Sr₂YSbO₆ (P2₁/c); DFT (r2SCAN); max. principal κ_L (300 K, BTE, r2SCAN) 3.59 W m⁻¹ K⁻¹
SnS₂O₆F₂ (P2₁/c); PBE0; calculated direct band gap 6.48 eV; density 2.90 g/cm^3; decomposition energy (negative if stable) 11 meV atom⁻¹
Sb₂Te₃ (Pnma); HSE06+D3; V/N 31 Å³ per atom [observed: Sb2Te3 (R-3m): volume = 31.24 Å³/atom (diffraction)]
NaAlP₂S₆ (Fdd2); r²SCAN+rVV10; magnetic moment per atom 0.0 Bohr magnetons per atom
Ti₂AlGe₃ (Amm2); DFT (r2SCAN); electrical resistivity of a square nanowire 8 nm wide at 300 K (r2SCAN, with any SOC correction) 30.0 uOhm cm; Drude relaxation time at 300 K (r2SCAN, with any spin-orbit correction) 21.2 fs; electrical resistivity due to phonon scattering at 77 K in the Ziman approximation, using r2SCAN with any correction for spin-orbit interaction 2.54 uOhm cm; ħω_p (r2SCAN, incl. any SOC correction) 3.15 eV; temperature coefficient of the phonon-limited resistivity at 300 K (r2SCAN, with any spin-orbit correction) 0.389 % per K; electrical resistivity anisotropy ratio (max/min) 2.88
CuPt-ordered InGaP2 (R3m); Boltzmann equation in r²SCAN; r2SCAN BTE coherent share of κ_lat at 300 K 0.00 %; κ_L anisotropy (max/min) at 300 K from the r²SCAN phonon BTE 1.08; 300 K lattice thermal conductivity (LTC) in the lowest-κ direction from r2SCAN Boltzmann transport calculations 42.46 W m⁻¹ K⁻¹; r2SCAN BTE mode-averaged phonon linewidth normalized by frequency at 300 K 0.50 %; direction-averaged lattice contribution to the thermal conductivity at 300 K from Boltzmann transport theory at the r2SCAN level 44.79 W m⁻¹ K⁻¹; isotropically averaged lattice contribution to the thermal conductivity for a crystallite size of 20 nm at 300 K (DFT, r2SCAN) 5.1 W m⁻¹ K⁻¹
MgInGaO₄ (P4₁22); DD-r²SCANH with spin-orbit coupling; calculated band gap 5.1 eV
Ca₃BiI₃ (Pm-3m); G0W0 from r²SCAN; hole complexity factor (G0W0) 1.7; m_h* (G0W0, lightest direction) 0.40 m₀; m_h* (G0W0, heaviest direction) 0.40 m₀; assured N_v*K* for holes from single-shot GW 1.7; assured hole density-of-states effective mass (G0W0) 0.58 m₀
AlB2-type YB₂ (P6/mmm); DFT (r2SCAN); modulus of elasticity in shear 158 GPa; Young's modulus 360 GPa
RbGeIO6 (P312); r²SCAN+rVV10; ΔE_f -1.2 eV/atom
Pb3Sb8 (R-3m); r²SCAN+rVV10, from the optical spectrum; Drude plasma frequency 2.21 eV
ordered In₁.₅Ga₀.₅O₃ (Ia-3); DFT (r2SCAN); ion-clamped dielectric constant 4.28; frequency of the lowest-lying optic mode at the zone centre 109 cm-1; max. Gamma-point phonon frequency (incl. LO/TO splitting) 641 cm-1
KSi₂N₃ (Cmc2₁); DFT (r2SCAN); modulus of elasticity in shear 134 GPa; Young's modulus 328 GPa
Nb₂S (C2/m); isotropic Eliashberg theory in r²SCAN; superconducting critical temperature T_c from the isotropic Eliashberg equations 3.7 K
CsGaS₃ (P2₁/c); DFT (r2SCAN); magnetic moment per atom 0.0 Bohr magnetons per atom
Y₃InSe₆ (R3); DFT (r2SCAN); V/N 28 Å³ per atom
Ba₂YF₇ (C2/c); TASK; excess of the minimum direct energy gap over E_g (DFT, TASK functional) 0.05 eV
antiperovskite Sr3PbO (Pm-3m), (110) surface; DFT (r2SCAN); electron work function 1.8 eV
DyNiGa₄ (Cmcm); DFT (r2SCAN); modulus of elasticity in shear 53 GPa; Young's modulus 135 GPa
BaLa₂MnS₅ (I4/mcm); DFT (r2SCAN); density 4.71 g/cm^3; decomposition energy (negative if stable) -16 meV atom⁻¹; cohesive energy per atom 5.31 eV/atom
Fe₂CoAl (Immm); phonons alone in PBEsol, with the spins held in order, at 300 K; phonon-limited electron MFP at 300 K 10.8 nm; resistivity due to electron-phonon scattering at 300 K 10.82 uOhm cm
wurtz-stannite Ag₂CdGeS₄; r²SCANh (remark: without LO-TO splitting); ω_max(Γ) 396 cm-1
Pd₄Ag₃ (R-3m), (10-14)-oriented surface; DFT (r2SCAN); electron work function 4.8 eV
dolomite-type SrMg(CO₃)₂, (10-14)-oriented surface; DFT (r2SCAN); surface energy γ 0.5 J m-2
FeCoAs (P-62m); DFT (r2SCAN); ΔE_f 0.0 eV/atom
LaNi₂Al₃ (Cmcm); DFT (r2SCAN); bulk modulus 105 GPa
In3Si23 (Pm-3n); DFT (r2SCAN); density 3.11 g/cm^3; decomposition energy (negative if stable) 126 meV atom⁻¹; cohesive energy per atom 4.28 eV/atom; DOS at E_F 0.21 per eV per atom
CsCl-type CoBe; PBEsol, harmonic; softest optical mode frequency at q = 0 in GGA-PBEsol (negative if unstable) 543 cm-1; highest zone-centre vibrational frequency in PBEsol neglecting LO–TO splitting 543 cm-1; lowest cell-doubling zone-boundary phonon frequency from PBEsol (imaginary frequencies given as negative) 121 cm-1; most negative phonon frequency (PBEsol, 0 if no imaginary modes) 0 cm-1; PBEsol highest phonon frequency ω_max 543 cm-1; ⟨ω_ph⟩ from PBEsol 358 cm-1
Cs2SnBr6 (Fm-3m); strained cells' levels (r²SCAN, without spin-orbit coupling); hole deformation potential Ξ_h 1.1 eV
Ba3TiO5 (I4/mcm), (101) surface; DFT (r2SCAN) (remark: may be polar); surface energy γ 0.9 J m-2
chalcopyrite CuAlTe₂; an optimally tuned hybrid (PBE-based); tuned short-range Fock exchange fraction α 25.9 %; ⟨r²⟩ − ⟨r⟩² of the Wannier function used for tuning 5.15 Å²
LiC₂O₂ (C2/m); rev-vdW-DF2; magnetic moment per atom 0.0 Bohr magnetons per atom